According to PBE0-1/3, Hg4ZnSeTe4 (R3m) has a calculated direct gap Eg,dir of 1.001 eV.

According to HSE06 hybrid DFT, monoclinic tantalum oxide (Ta2O5) (#12) (+1.6% strain applied along the [001] axis) has a calculated direct gap Eg,dir of 4.909 eV, a hole eff. mass (directional harmonic avg.) of 1.259 m_0, an energy relative to the unstrained structure of -0.018 meV atom⁻¹ and an axial stress under uniaxial loading (tensile positive) of 0.172 GPa. In experiments on unstrained Ta2O5 (Amm2), the band gap is 4.0 eV (powder, diffuse reflectance).

According to DFT (PBEsol), tetragonal K3SeO4F (#140) has a calculated direct gap Eg,dir of 4.177 eV.

According to DD-PBE0, trigonal Yb2O2S (#164) (remark: 4f levels left out) has a calculated direct gap Eg,dir of 4.507 eV.

According to mBEEF, InS (Pnnm) has a calculated direct gap Eg,dir of 2.136 eV. In the lab, InS (Pnnm) shows a smallest direct gap of 2.58 eV (orthorhombic, single crystal, 10 K, optical absorption).

According to rVV10, triclinic C5H6N2O4 (#2) (under biaxial strain of +2% in the (010) plane) has a calculated direct gap Eg,dir of 3.088 eV.

According to DFT (PBEsol), orthorhombic strontium calcium magnesium chloride (Sr2CaMgCl8) (#65) (under biaxial strain of +1% in the (100) plane) has a calculated direct gap Eg,dir of 4.731 eV.

At the SG4 level, cubic Pb6SiSe8 (#216) shows a calculated direct gap Eg,dir of 1.747 eV.

At the B3PW91 level, monoclinic hafnium zirconium sulfide (HfZrS6) (#6) shows a calculated direct gap Eg,dir of 2.410 eV and a median energy of optical transitions of 6.671 eV.

According to HSE06 hybrid DFT, zircon (ZrSiO4) (+2% equibiaxial strain in (110), other strain components zero) has a calculated direct gap Eg,dir of 6.538 eV, an energy relative to the unstrained structure of 13.56 meV atom⁻¹ and a ⟨σ∥⟩ (tension positive) of 10.09 GPa.

According to M05, trigonal aluminum gallium nitride (AlGaN2) (#164) has a calculated direct gap Eg,dir of 4.385 eV and a median energy of optical transitions of 10.65 eV.

At the evGW0@r²SCAN level, monoclinic cadmium aluminum selenide (CdAl4Se7) (#15) shows a calculated direct gap Eg,dir of 2.304 eV.

According to r²SCAN+D4, orthorhombic CN6O (#62) has a calculated direct gap Eg,dir of 3.961 eV.

At the DD-RSH-CAM level, monoclinic yttrium aluminum indium nitride (Y3Al3In2N8) (#10) shows a calculated direct gap Eg,dir of 3.189 eV.

According to HSE06 hybrid DFT, keatite (SiO2) (+1.5% axial strain along [001] at fixed cross-section) has a calculated direct gap Eg,dir of 7.463 eV. Measurements on unstrained SiO2 (P42/mnm) find an optical gap of 8.75 eV (single crystal, 290 K, optical absorption threshold).

At the SCAN level, orthorhombic strontium niobium oxide (Sr2Nb2O7) (#36) (-2% strain applied along the [100] axis) shows a calculated direct gap Eg,dir of 3.563 eV. Experiment gives unstrained Sr2Nb2O7 (layered perovskite, Cmc21) a band gap of 3.9 eV.

At the v2-sregTM level, Lu2Si2O7 (C2/m) shows a calculated direct gap Eg,dir of 4.612 eV. In experiments on it, the optical gap is 7.15 eV (10 K, exciton peak in synchrotron VUV luminescence excitation).

According to DD-RSH-CAM, cubic CO2 (#205) (pressure: 2 GPa) has a calculated direct gap Eg,dir of 12.47 eV.

At the r²SCAN+D3(BJ) level, Cs2SnCl5Br (I4mm) (on the lattice of Cs2GeCl5Br) shows a calculated direct gap Eg,dir of 2.670 eV.

At the HSE06+D3 level, monoclinic POF (#4) (+2.4% strain applied along the [001] axis) shows a calculated direct gap Eg,dir of 5.716 eV and a hole eff. mass (directional harmonic avg.) of 1.259 m_0.

According to DFT-LDA, monoclinic Mg2Zn2SiGeO8 (#8) has a calculated direct gap Eg,dir of 2.127 eV.

According to GW (G₀W₀@r²SCAN), rhombohedral indium gallium arsenide (In6GaAs7) (#146) (constrained to the In6GaP7 lattice) has a calculated direct gap Eg,dir of 1.089 eV.

At the HSE06 hybrid DFT level, tetragonal copper zinc oxide (Cu2ZnO4) (#88) shows a calculated direct gap Eg,dir of 1.934 eV.

According to HSE06 hybrid DFT, orthorhombic scandium selenide (Sc2Se3) (#70) (under biaxial strain of -2% in the (001) plane) has a calculated direct gap Eg,dir of 1.277 eV, an energy relative to the unstrained structure of 6.753 meV atom⁻¹ and a ⟨σ∥⟩ (tension positive) of -2.378 GPa. As measured, unstrained Sc2Se3 (Fddd) has a band gap of 2.13 eV.